First-principles data

Ag (space group Fm-3m) | r²SCAN | volume: 17.4 Å³ per atom; vs expt.: volume 16.87 Å³/atom (diffraction)
GeSiO4 (space group C2), uniaxial [001] strain of +1.5% | GLLB-SC | electron effective mass: 0.71 electron masses
AgCo (space group P-6m2) | AM05 | magnetic moment: 0.83 μB per atom
B2 TiZn (space group Pm-3m) | r²SCAN (remark: doubtful: it includes the strain energy of another functional's geometry) | formation energy: -0.23 eV per atom
KInS2 (space group R-3m) | PBEsol | electron effective mass: 0.21 electron masses
PtPdGeSi (space group P21) | r²SCAN (remark: doubtful: it includes the strain energy of another functional's geometry) | formation energy: -0.38 eV per atom
HgPSe3 (space group C2/m) | optB88-vdW | calculated band gap: 0.19 eV
CaPdF6 (space group R-3), (0001) biaxial strain, ε = -2% | HSE06@PBE | calculated band gap: 4.49 eV